Computed values

Experiment gives SmPO4 (P21/c) a bulk modulus of 127 GPa (polycrystal).
Q: What does r²SCAN give for monoclinic SmPO4 in P21/c, #14?
A: The bulk modulus is 132 GPa.

Q: What does the study of a defect (r²SCAN, against HSE06's band edges, with one trapped carrier's self-interaction removed) give for Ca on Al's site in YAl7N8 in Cm?
A: The defect's formation energy in mid-gap, under the growth that favours it is 1.07 eV.

Q: What does r²SCAN+rVV10 give for hexagonal La2Si3O9 in P63/m, #176?
A: The net moment is 0.00 μB per atom.

Q: What does r²SCAN+rVV10 give for rhombohedral Tl2GeTeO6 in R3, #146?
A: The bulk modulus is 42 GPa.

Task: estimate the r²SCAN result for tetragonal Ta4VGe3 (tantalum vanadium germanide) in I4/mcm, #140.
Answer: shear modulus 111 GPa and Young's modulus 281 GPa

Task: estimate the r²SCAN result for orthorhombic Bi3TaO7 (bismuth tantalum oxide) in C2221, #20.
Answer: energy of formation -1.90 eV per atom

Q: What does r²SCAN give for orthorhombic ZnSiAsP in I212121, #24?
A: The shear modulus is 54 GPa and the Young's modulus is 133 GPa.

Task: estimate the r²SCAN result for eta2-CuAl.
Answer: mean energy of a set of vacancies 0.74 eV

Task: estimate the HSE result for VMo2O6 in P42/mnm.
Answer: computed band gap 0.79 eV

Task: estimate the r²SCAN result for monoclinic ordered Cu2MgGeTe3.75S0.25(010) surface in Cm, #8.
Answer: surface energy 0.40 J/m²

Q: What does r²SCAN give for cubic TiGe (titanium germanide) in P213, #198?
A: The computed band gap is 0.00 eV.

Task: estimate the r²SCAN+rVV10 result for the (101) facet of tetragonal BaTe2 (barium telluride) in I4/mcm, #140.
Answer: surface energy 0.53 J/m²

Task: estimate the r²SCAN result for a neutral Al vacancy in Sr3AlAs3 in Cmce (Al-rich).
Answer: defect formation energy 3.33 eV

Q: What does r²SCAN give for monoclinic LuMoO4 (lutetium molybdenum oxide) in P2/c, #13?
A: The mean surface energy of the equilibrium shape is 0.97 J/m², the share of the equilibrium shape on its main form of face is 39 %, the flatness of the equilibrium shape is 1.11, the elongation of the equilibrium shape is 1.26, the sphericity of the equilibrium shape is 0.896 and the formation energy of a 5 nm particle is -2.792 eV per atom.

Q: What does r²SCAN give for orthorhombic ordered W0.9375Mo0.0625Rh3 in Fmm2, #42?
A: The energy of formation is -0.28 eV per atom.

Q: What does r²SCAN give for the (0001) facet of rhombohedral PrAg3Te3 (praseodymium silver telluride) in R-3, #148?
A: The surface energy is 0.33 J/m².

Q: What does HSE give for monoclinic YHg8Cd7O16 (yttrium mercury cadmium oxide) in C2/m, #12?
A: The volume is 16.8 Å³ per atom.

Q: What does HSE give for HgGa4As4Se in R3m?
A: The computed band gap is 0.90 eV.

Task: estimate the r²SCAN result for the (110) facet of orthorhombic HfMoN2 (hafnium molybdenum nitride) in Pnma, #62.
Answer: surface energy 2.14 J/m²

Q: What does r²SCAN give for cubic intermetallic Zr2CuAl(110) surface in Fm-3m, #225 (slab: large)?
A: The adsorption energy of H by r2SCAN is -1.025 eV.

Task: estimate the HSE result for triclinic Ca2As2O7 in P-1, #2.
Answer: computed band gap 5.45 eV

Task: estimate the r²SCAN result for tetragonal intermetallic Mg4NiPb in P4/nbm, #125.
Answer: net moment 0.00 μB per atom

Task: estimate the r²SCAN result for NaSc3(H2PO3)6(HPO3)2 in P-1.
Answer: density 2.32 g/cm³, energy above competing phases -3 meV/atom and cohesive energy 4.80 eV/atom

Q: What does r²SCAN give for tetragonal intermetallic Os3PtAl4 in P4/mmm, #123?
A: The density is 13.29 g/cm³, the energy above competing phases is 42 meV/atom, the cohesive energy is 6.18 eV/atom and the states at Fermi level is 0.55 per eV per atom.

Task: estimate the r²SCAN result for hexagonal Mo2Ga2C (molybdenum gallium carbide) in P63/mmc, #194.
Answer: density 7.89 g/cm³, energy above competing phases 22 meV/atom, cohesive energy 5.06 eV/atom and states at Fermi level 0.35 per eV per atom

Q: What does the study of a defect (r²SCAN, along one configuration coordinate) give for substitutional zinc on the scandium site in zircon-type ScVO4 in I41/amd, #141?
A: The width of the defect's emission band at half its height, at 300 K is 0.55 eV and the defect's Huang-Rhys factor is 9.9.

Q: What does r²SCAN give for hexagonal intermetallic AcMg6Au4 in P-6m2, #187?
A: The bulk modulus is 65 GPa.

Q: What does r²SCAN give for Nb2GaC MAX phase(0001) surface (remark: on the Nb side of (0001), with the saddle 1.33 eV below the gas)?
A: The barrier to splitting gaseous N2 in r2SCAN is 0.00 eV.

Task: estimate the HSE result for orthorhombic K3AsSe4 in Pnma, #62.
Answer: computed band gap 2.24 eV

Task: estimate the r²SCANh result for triclinic Be8Ge7CAs4P12 in P1, #1.
Answer: volume 17.2 Å³ per atom

Q: What does r²SCAN give for an interstitial carbon atom in hexagonal Hf4SiN3 in P63/mmc, #194?
A: The binding energy of one added C atom is 0.21 eV, the volume that one added C atom takes up is 6.9 Å³ and the change of the cell's net moment with one C atom added is 0.00 μB.

Task: estimate the r²SCAN result for monoclinic SrP2 (strontium phosphide) in P21/c, #14.
Answer: shear modulus 27 GPa and Young's modulus 67 GPa